[PBEsol] GaScYN3 in I4mm: enthalpy of formation = -1.26 eV atom⁻¹
[PET-OMat-S (machine-learned potential)] AlInAsP in Pmm2: enthalpy of formation = -0.37 eV atom⁻¹
[PBE] InCu in Pm-3m: enthalpy of formation = 0.15 eV atom⁻¹
[PBE] Bi2Ni2BaO in P4/mmm (remark: doubtful): enthalpy of formation = -0.36 eV atom⁻¹
[r2SCAN] CuBiF4 in R-3m: enthalpy of formation = -1.96 eV atom⁻¹
[PBE] NiCoSi2 in Pmn2_1 (remark: doubtful: it includes the strain energy of another functional's geometry): enthalpy of formation = -0.51 eV atom⁻¹
[PBE+U] Bi12Os4Eu in Im-3: enthalpy of formation = 0.18 eV atom⁻¹
[PBEsol] Mo3WSe12, sheet: enthalpy of formation = 0.02 eV atom⁻¹
[PBE] BAl3As3Sb in Ima2 (remark: doubtful: it includes the strain energy of another functional's geometry): enthalpy of formation = -0.12 eV atom⁻¹
[MACE-MPA-0 (machine-learned potential)] MgB2ZrO6 in R-3: enthalpy of formation = -2.95 eV atom⁻¹
[PBE+D3] NaAgBr2 in R-3m: enthalpy of formation = -1.14 eV atom⁻¹
[PW91] NiCo3Fe4 in P4/mmm (remark: doubtful: it includes the strain energy of another functional's geometry): enthalpy of formation = -0.02 eV atom⁻¹
[PBEsol] TiSi2 in Fm-3m: enthalpy of formation = 0.09 eV atom⁻¹ [measured: TiSi2 (Fddd): formation enthalpy = -170 kJ/mol, or -0.59 eV per atom (give or take 0.029, by high-temperature calorimetry)]
[AM05] Mg4SSe3 in P3m1: enthalpy of formation = -1.25 eV atom⁻¹
[PBEsol] Re2LaSiC in Cmcm (remark: doubtful: it includes the strain energy of another functional's geometry): enthalpy of formation = -0.43 eV atom⁻¹
[rev-vdW-DF2] MnPtAs in P42/mmc: enthalpy of formation = -0.05 eV atom⁻¹
[LDA] niobium mononitride (NbN) in P6_3mc: enthalpy of formation = -1.13 eV atom⁻¹ [measured: NbN (phase not stated): formation enthalpy = -59 kcal/mol (298 K)]
[LDA] rock-salt NaF in Fm-3m: enthalpy of formation = -2.99 eV atom⁻¹ [measured: formation enthalpy = -577 kJ/mol (cubic, 298 K)]
[LDA] CrNbO4 in Cmmm (remark: doubtful: it includes the strain energy of another functional's geometry): enthalpy of formation = -2.55 eV atom⁻¹
[MACE-MPA-0 (machine-learned potential)] GeSi2C3 in P3m1: enthalpy of formation = -0.04 eV atom⁻¹
[PBEsol] Mg5S3Se2 in R3m: enthalpy of formation = -1.32 eV atom⁻¹
[r2SCAN] K4ZrCO6 in Imm2: enthalpy of formation = -2.17 eV atom⁻¹
[PBE] CsScCl3 in P63/mmc: enthalpy of formation = -2.01 eV atom⁻¹
[PBE] Fe2WB3 in Amm2: enthalpy of formation = -0.31 eV atom⁻¹